First-principles data

YNi4B in P6/mmm, -1.5% uniaxial strain along [11-20] by r2SCAN => theoretical band gap 0.0 eV; vs measured: unstrained YNi4B (P6/mmm): band gap 0 eV (a metal, no gap)
InTlS2-III by PBEsol => volume 23 Å³ per atom; vs measured: volume 23.43 Å³/atom (diffraction)
Zn2MgO3 in Cmc21, Cmc21 site ordering, fraction of unlike pairs = 44% by PBE0@PBE => theoretical smallest direct gap 3.922 eV; vs measured: Zn2MgO3 (alloy, P63mc): band gap 3.99 eV (film, optical transmission)
BiBaLi in P-62m, uniaxial ε_[0001] = +2%, ε_⊥ = 0 by PBE+D3(BJ) => energy relative to the unstrained cell 2.319 meV/atom, uniaxial stress, positive in tension 1.198 GPa
Pb2AsTaO6 in Pmm2 by HSE06 => theoretical smallest direct gap 1.448 eV
LiMg in Pm-3m, constrained to the MgAu lattice by r2SCAN => theoretical band gap 0.0 eV
BaPO3 in P21/c, +3% uniaxial strain along [100] by rSCAN => hole mass (harmonic mean over directions) 3.146 m_e
fcc Ir by PBE => elastic constant C44 259.0 GPa, Poisson's ratio (Hill average) 0.246, longitudinal speed of sound in a polycrystal 5.345 km/s, transverse speed of sound in a polycrystal 3.101 km/s, elastic Debye temperature 420.9 K; vs measured: C44 256 GPa (single crystal, 300 K), Poisson's ratio 0.26, longitudinal speed of sound 5380 m/s (fcc, 293 K), transverse speed of sound 3050 m/s, or 3.05 km/s (fcc), Debye temperature 420 K (low-temperature value)
PtCo3Si8 in Cmmm, pressurized to 4 GPa by r2SCAN => density of states within about 0.4 eV of the Fermi level 0.250 states/eV per atom
SnCdGe2O7 in C2 by r2SCAN => electron effective mass 0.27 electron masses
BiAu2SbS4 in Cc, uniaxially strained by +1% along [001] by PBE (remark: doubtful) => electron effective mass 0.86 electron masses
La5Sb3 in P63/mcm, constrained to the La5Pb3 lattice by PBE+D3(BJ) => density of states within about 0.4 eV of the Fermi level 0.973 states/eV per atom